germanium disulfide in I-42d, +1.5% uniaxial strain along [001]
functional: RS-DDH
calculated smallest direct gap: 4.167 eV

CsTlCu2Br4 in I222
functional: HSEsol
remark: doubtful: this method may have relaxed the cell to another structure than the given one
calculated smallest direct gap: 4.085 eV
reciprocal of the direction-averaged inverse hole effective mass: 1.569 mₑ

alpha-cadmium diphosphide, +2% biaxial strain in the (100) plane
functional: HSE12
calculated smallest direct gap: 2.411 eV
experiment: unstrained CdP2 (P43212): band gap = 2.02 eV (single crystal, 293 K)

2H-barium nickelate in P63/mmc, +2% biaxial strain in the (0001) plane
functional: DFT-HSE06
calculated smallest direct gap: 3.218 eV
reciprocal of the direction-averaged inverse hole effective mass: 5.065 mₑ
mean in-plane stress (negative in compression): 4.013 GPa